Simulation summary

Compound  Space group  System  Method  Remark  Result  expt.
VNi5  F-43m  -  SevenNet-l3i5 (machine-learned potential)  -  shear modulus (VRH average) 73.75 GPa; isotropic Young's modulus in the Voigt–Reuss–Hill (VRH) scheme 194.2 GPa; C11 262.8 GPa; C12 133.3 GPa; C44 80.44 GPa; Hill-averaged Poisson ratio 0.317  -
Hf2NbSe6  C2/m  -  LDA  doubtful: it includes the strain energy of another functional's geometry  formation energy -1.16 eV atom⁻¹  -
Ca2MgTl4Al2  P-1  P-1 order with 33% unlike pairs  r²SCAN  doubtful: it includes the strain energy of another functional's geometry  formation energy -0.15 eV atom⁻¹  -
CsRbRhCl4Br2  I-4m2  -  PBEsol  -  polycrystalline transverse sound velocity 1.225 km s⁻¹; elastic Debye temperature θD 133.2 K  -
Cs3O4F  I4/mmm  -  WC  -  electronic DOS in a window of about ±0.2 eV centered on the Fermi energy 1.587 states/eV per atom  -
α-NaHg  -  -  r²SCAN  -  electronic DOS in a window of about ±0.4 eV centered on the Fermi energy 0.366 states/eV per atom  -
ThMn12-type LaFe12  -  -  PBEsol+DMFT  -  largest paramagnetic-state d-shell local moment at long times 1.889 μB; maximum short-time (τ = 0) d-shell moment 2.454 μB; QP mass enhancement 4.081  -
Al3In3N3P2As  P1  -  PET-OMat-S (machine-learned potential)  -  incompressibility 78 GPa  -
MnAlBSnO6  R3  -  PBEsol  doubtful  hole conductivity effective mass (directional harmonic mean) 2.902 m₀  -
Ca4RuO6  R-3c  uniaxial strain ∥ [0001]: -0.8%  PBEsol  -  electronic DOS in a window of about ±0.4 eV centered on the Fermi energy 0.284 states/eV per atom; spin polarization near the Fermi level -74.79 %; highest spin magnetic moment among all atomic sites 1.347 μB; E_strained − E_unstrained 0.546 meV atom⁻¹; uniaxial stress (+ tensile, − compressive) -1.719 GPa  -
ZrFeSi  P4/nmm  -  r²SCAN  -  incompressibility 151 GPa  -
C12H8O4S4  C2221  +2.4% biaxial strain parallel to (001), zero out-of-plane strain  SevenNet-l3i5+D3(BJ) (machine-learned potential)  -  E_strained − E_unstrained 1.817 meV atom⁻¹; ⟨σ∥⟩ (tension positive) 0.946 GPa  -
ZrMoSnS6  Cm  -  OFR2  doubtful  electronic DOS in a window of about ±0.2 eV centered on the Fermi energy 0.411 states/eV per atom  -
TiSn3S8  R-3m  +2% biaxial strain parallel to (11-20), zero out-of-plane strain  r²SCAN  -  E_strained − E_unstrained 5.803 meV atom⁻¹; ⟨σ∥⟩ (tension positive) 2.093 GPa  -
CaReF6  R-3  -  HSE06  -  calculated Eg 4.08 eV  -
MnCoNi14  Amm2  -  PBEsol  -  electronic DOS in a window of about ±0.4 eV centered on the Fermi energy 1.458 states/eV per atom; spin polarization near the Fermi level -50.23 %; highest spin magnetic moment among all atomic sites 2.937 μB  -
ZrSeTe  I212121  -  evGW0@r2SCAN  -  calculated Eg 2.33 eV  -
PtFe2CoNi  P4mm  -  PET-OMat-S (machine-learned potential)  -  formation energy -0.06 eV atom⁻¹  -
MgNiO2  Pmmm  -  PBEsol+DMFT  -  largest paramagnetic-state d-shell local moment at long times 1.878 μB; maximum short-time (τ = 0) d-shell moment 1.908 μB  -
CaFePdGe2  I-4m2  -  PBEsol  not the ground state  net magnetic moment μ 0.31 μB per atom  -
In2MnZnF6  Fm-3m  uniaxial strain ∥ [110]: -3%  PBEsol  -  net magnetic moment μ 0.50 μB per atom  -
C18H4Cl4N4S4  P-1  pressurized to 2 GPa  HSE06+D3  -  cell volume per atom 12.6 A^3/atom  C18H4Cl4N4S4 (P-1) at ambient pressure: volume = 13.47 Å³/atom (93 K, diffraction)
CdSnSeTe  I-4m2  -  r²SCAN  -  electronic DOS in a window of about ±0.2 eV centered on the Fermi energy 0.176 states/eV per atom  -
Ag4Au5Zn  P2/m  -  optB88-vdW  -  calculated Eg 0.00 eV  -
Bi2Sb2STe5  R3m  +2% [11-20] uniaxial strain, lateral dimensions fixed  PET-OMat-S+D3(BJ) (machine-learned potential)  -  E_strained − E_unstrained 2.426 meV atom⁻¹; uniaxial stress (+ tensile, − compressive) 1.222 GPa  -
Cu2MnHfS4  I-42m  +2% biaxial strain in the (010) plane  PBEsol  -  highest spin magnetic moment among all atomic sites 3.972 μB; E_strained − E_unstrained 4.943 meV atom⁻¹; ⟨σ∥⟩ (tension positive) 2.071 GPa  -
Cu2PtAl3  P4/mmm  -  mBEEF  -  formation energy -0.58 eV atom⁻¹  -
ordered In0.5Ga0.5P  P3m1  -  MACE-MPA-0 (machine-learned potential)  -  lowest q = 0 optical phonon frequency ν_opt (minus sign if imaginary) 68.76 cm^-1  -
YAgCuGa  F-43m  -  LDA  -  cell volume per atom 16.9 A^3/atom  -
MgGe2  P6/mmm  -  PBEsol  -  cell volume per atom 18.8 A^3/atom  -
SiSSe  P21/c  -  HSE06+D3  -  calculated direct gap Eg,dir 3.937 eV; median of the energy distribution of optical transitions 7.774 eV  -
ZrTaAg8  C2/m  -  HSE06  -  formation energy 0.15 eV atom⁻¹  -